Calculated properties

Crystal; Symmetry; System; experimental value; Functional; Remark; Result
Hg2ZnS3; Cmc2_1; -; -; r²SCAN+D3(BJ); -; average volume per atom 23.2 A^3/atom
CuGe3As4; Pmn21; (110) surface, 10.4 Å film; -; HSE06 hybrid DFT; -; electron affinity χ 4.47 eV
Co4Al3Si; R3; -; -; N12; -; density of states within about 0.4 eV of the Fermi energy 0.824 states/eV per atom
(010)-oriented Na2PtS2 surface; Immm; 9.9 Å slab; -; r2SCAN meta-GGA; -; surface energy σ 0.57 J m-2
RbCaF3; P4/mbm; (101) surface, 14.5 Å film; -; DFT (PBEsol); -; electron affinity χ 1.90 eV
Au7GaSn2Sb2; I4/mmm; neutral vacancy on the gold sublattice (V_Au) (10-fold site), 24-atom host supercell; -; BEEF-vdW; -; density of states within about 0.4 eV of the Fermi energy 0.436 states/eV per atom
LiO; C2/m; Mg substituting for Li, 12.5% Mg; undoped LiO (P63/mmc): optical gap 3.0 eV (powder, 295 K, UV/Vis diffuse reflectance); MS2; doubtful; theoretical widest gap in the density of states around E_F 1.885 eV
Cr4InAlC2; P-6m2; -; -; HSEsol; doubtful: a missing or small moment may come from starting with too little spin, or none; density of states within about 0.4 eV of the Fermi energy 0.390 states/eV per atom
Zn2SnGeAs4; I-4; -; -; r²SCAN+D3(BJ); -; average volume per atom 23.5 A^3/atom
(100)-oriented RbICl surface; P-1; 18.3 Å slab; -; DFT (PBEsol); -; electron affinity χ 3.36 eV
(100)-oriented SmRuGe surface; P4/nmm; 4.3 Å slab; -; DFT (PBEsol); -; "mean nearest-neighbour distance 2.536 Å; extent of the slab's atomic coordinates along the surface normal 2.329 Å; shortest interatomic distance 2.442 Å"
WMoRh2; Pmm2; neutral antisite tungsten on the rhodium sublattice (W_Rh) (site 2 of 2), vs. pure elements, 32 atoms/cell; -; HSE06 hybrid DFT; doubtful: it includes the strain energy of another functional's geometry; formation energy E_f 1.88 eV
(0001)-oriented Fe3Co4Ge2 surface; P-3m1; 14.8 Å slab; -; r2SCAN meta-GGA; -; surface energy σ 2.32 J m-2
PtIn2; Fm-3m; gallium dopant on an indium site (Ga_In), on 1 of 16 sublattice sites; -; DFT (PBEsol); -; density of states within about 0.4 eV of the Fermi energy 0.415 states/eV per atom
(11-20)-oriented V2NAs surface; P6_3/mmc; 6.1 Å slab; -; r2SCAN meta-GGA; -; "mean nearest-neighbour distance 2.085 Å; extent of the slab's atomic coordinates along the surface normal 5.452 Å; shortest interatomic distance 1.915 Å"
Mn3CuIn4; I4/mmm; -; -; r2SCAN meta-GGA; "not the ground state; doubtful"; "highest Γ-point phonon frequency of the simulation cell 216.1 cm⁻¹; formation energy referenced to the P4/mmm phases of MnIn and CuIn -6.141 meV atom⁻¹"
Ag2Zn2TeO6; C2/m; -; -; r2SCAN meta-GGA; -; "a-axis lattice constant 5.338 Å; length of lattice vector b 9.190 Å; c-axis length 6.298 Å; density ρ 6.173 g/cc; mean nearest-neighbour distance 1.995 Å; β (conventional cell) 96.84 degrees"
ScAlN2; Pmc2_1; iron dopant on an aluminum site (Fe_Al), on 1 of 8 sublattice sites; -; DFT (PBEsol); -; "net spin magnetic moment per cell 5 μB; largest local magnetic moment (spin contribution) 3.422 μB"
Mn2Fe5Co; I4/mmm; ruthenium dopant on a cobalt site (Ru_Co), on 1 of 4 sublattice sites; -; DFT-LDA; -; "density of states within about 0.4 eV of the Fermi energy 1.370 states/eV per atom; spin polarization P close to the Fermi level 22.98 %; net spin magnetic moment per cell 54.56 μB; largest local magnetic moment (spin contribution) 2.012 μB"
TaCoNi; I4mm; (100) surface, 7.8 Å film; -; PET-OMat-S (machine-learned potential); -; surface energy σ 2.65 J m-2
MgPd9Cu2; P4/mmm; neutral vacancy on the palladium sublattice (V_Pd) (site 4 of 4), vs. pure elements, 48 atoms/cell; -; PET-MAD-S 1.6 (machine-learned potential); -; formation energy E_f 1.40 eV
La2Fe3CoAs2N2; Cm; -; -; DFT (PBEsol); -; "density ρ 8.095 g/cc; mean nearest-neighbour distance 2.058 Å; a-axis lattice constant 10.74 Å; length of lattice vector b 3.817 Å; c-axis length 6.824 Å; β (conventional cell) 90.19 degrees"
(001)-oriented ZrCoGe surface; Pnma; 10.7 Å slab; -; PET-OMat-S (machine-learned potential); -; surface energy σ 2.11 J m-2
Hf6NO; P-31c; -; -; HSE06 hybrid DFT; -; density of states within about 0.4 eV of the Fermi energy 0.364 states/eV per atom